Benchmark for Ba2La2CoTe2O12 (R-3)

Lattice constant a: calculated: DFT-r2SCAN 5.711 Å; DFT-HSE06 5.712 Å | measured: 5.693 Å (295 K, powder X-ray diffraction)
Lattice constant c: calculated: DFT-r2SCAN 27.73 Å; DFT-HSE06 27.76 Å | measured: 27.585 Å (295 K, powder X-ray diffraction); 27.517 Å (5 K, powder neutron diffraction)
Net moment: calculated: OFR2 0.158 μB/atom; DFT-r2SCAN 0 μB/atom; B3PW91 0.158 μB/atom; r²SCAN+U 0 μB/atom; LDA+U 0.158 μB/atom; DFT-PBEsol 0.158 μB/atom; r²SCAN+rVV10 0.158 μB/atom; PBEsol+SOC 0.158 μB/atom; DFT-HSE06 0.158 μB/atom | measured: 0.1105 μB (saturation moment per atom, powder, in a saturating field, 1.3 K, pulsed-field magnetisation)